First-principles data

When undoped NiMoO4 (P2/c) is measured, the band gap is 1.7 eV (polycrystal, 295 K, optical reflectance edge). A Re dopant on a Mo site (ReMo) in wolframite-type NiMoO₄ (substitution level 1/4) was studied in HSE06 (remark: not the ground state), where its theoretical max. energy gap near EF equals 1.585 eV, its theoretical gap between the highest occupied and lowest unoccupied levels equals 1.185 eV, its total spin moment ms of the cell equals 7 μ_B and its maximum site-projected spin moment equals 1.744 μ_B.
Within vdW-DF-cx, a neutral Se vacancy (VSe) in ZnCd₃Se₄ (space group P4̄3m) (supercell size: 32 atoms) is found to have a theoretical max. energy gap near EF of 1.483 eV and a theoretical gap between the highest occupied and lowest unoccupied levels of 1.483 eV.
A K dopant on a Ba site (KBa) in Ba₆ZrO₈ (space group I4/mmm) (substitution level 1/12) was studied in HSE12, where its theoretical max. energy gap near EF equals 3.688 eV, its theoretical gap between the highest occupied and lowest unoccupied levels equals 0.000 eV, its total spin moment ms of the cell equals 1 μ_B and its maximum site-projected spin moment equals 0.354 μ_B.
Within HISS, a Ti dopant on a Cu site (TiCu) in delafossite LaCuO₂ (space group R3̄m) (substitution level 1/8) is found to have a theoretical max. energy gap near EF of 1.790 eV, a theoretical gap between the highest occupied and lowest unoccupied levels of 1.419 eV and a total spin moment ms of the cell of 3 μ_B.
Within TASK, a Se dopant on a Po site (SePo) in Cd₂SPo (space group I4̄2d) (substitution level 1/8) is found to have a theoretical max. energy gap near EF of 1.268 eV and a theoretical gap between the highest occupied and lowest unoccupied levels of 1.268 eV.
A neutral Lu vacancy in Lu2TiO5 (space group C2/c) (32-atom cell) was studied in HSE06, where its theoretical max. energy gap near EF equals 2.000 eV, its theoretical gap between the highest occupied and lowest unoccupied levels equals 1.435 eV, its total spin moment ms of the cell equals 3 μ_B and its maximum site-projected spin moment equals 0.789 μ_B.
A neutral F vacancy (VF) (site 3 of 3) in ScInCrF₆ (space group C2) (supercell size: 27 atoms) was studied in HSE06, where its theoretical max. energy gap near EF equals 2.185 eV, its theoretical gap between the highest occupied and lowest unoccupied levels equals 2.185 eV, its total spin moment ms of the cell equals 13 μ_B and its maximum site-projected spin moment equals 3.529 μ_B.
When GaN (P63mc) is measured, the band gap is 3.51 eV (wurtzite, 2 K). wurtzite GaN (space group P6₃mc) was studied in HSEsol, where its theoretical max. energy gap near EF equals 3.321 eV and its theoretical gap between the highest occupied and lowest unoccupied levels equals 3.321 eV.
GaAl₅As₅Sb (space group P3m1) was studied in HSE06, where its theoretical max. energy gap near EF equals 1.005 eV and its theoretical gap between the highest occupied and lowest unoccupied levels equals 1.005 eV.
In experiments on undoped MgMoO4 (C2/m), the band gap is 4.97 eV (single crystal, optical absorption edge). Within LDA, a Si dopant on a Mg site (SiMg) in wolframite-type MgMoO₄ (25% Si doping) (remark: doubtful: a missing or small moment may come from starting with too little spin, or none) is found to have a theoretical max. energy gap near EF of 2.628 eV and a theoretical gap between the highest occupied and lowest unoccupied levels of 0.000 eV.
When undoped YN (Fm-3m) is measured, the band gap is 1.5 eV. Within HSE06, an As dopant on a N site (AsN) in B1 YN (substitution level 1/27) is found to have a theoretical max. energy gap near EF of 0.811 eV and a theoretical gap between the highest occupied and lowest unoccupied levels of 0.811 eV.
Within B3LYP, a neutral Te vacancy (VTe) (site 1 of 4) in BiTe₂ (space group C2/m) (supercell size: 36 atoms) is found to have a theoretical max. energy gap near EF of 1.322 eV and a theoretical gap between the highest occupied and lowest unoccupied levels of 1.322 eV.
Within B3PW91, a Hg dopant on an Ag site (HgAg) (8-fold site) in weberite-type Ag₂ZnAlF₇ (substitution level 1/8) (remark: doubtful) is found to have a theoretical max. energy gap near EF of 1.410 eV.
An As dopant on a Se site (AsSe) in BeAg₂GeSe₄ (space group I4̄) (substitution level 1/16) was studied in PBEsol0 (remark: doubtful), where its theoretical max. energy gap near EF equals 1.322 eV.
As measured, BiI (C2/m) has a band gap of 0.17 eV (roughly, a direct gap, at 80 K, by angle-resolved photoemission, on a single crystal). Within r2SCAN+D3(BJ), alpha-BiI (space group C2/m) is found to have a theoretical max. energy gap near EF of 0.931 eV and a theoretical gap between the highest occupied and lowest unoccupied levels of 0.931 eV.
Sc₃InGa₂N₆ (space group Pm) was studied in PBE0, where its theoretical max. energy gap near EF equals 2.613 eV and its theoretical gap between the highest occupied and lowest unoccupied levels equals 2.613 eV.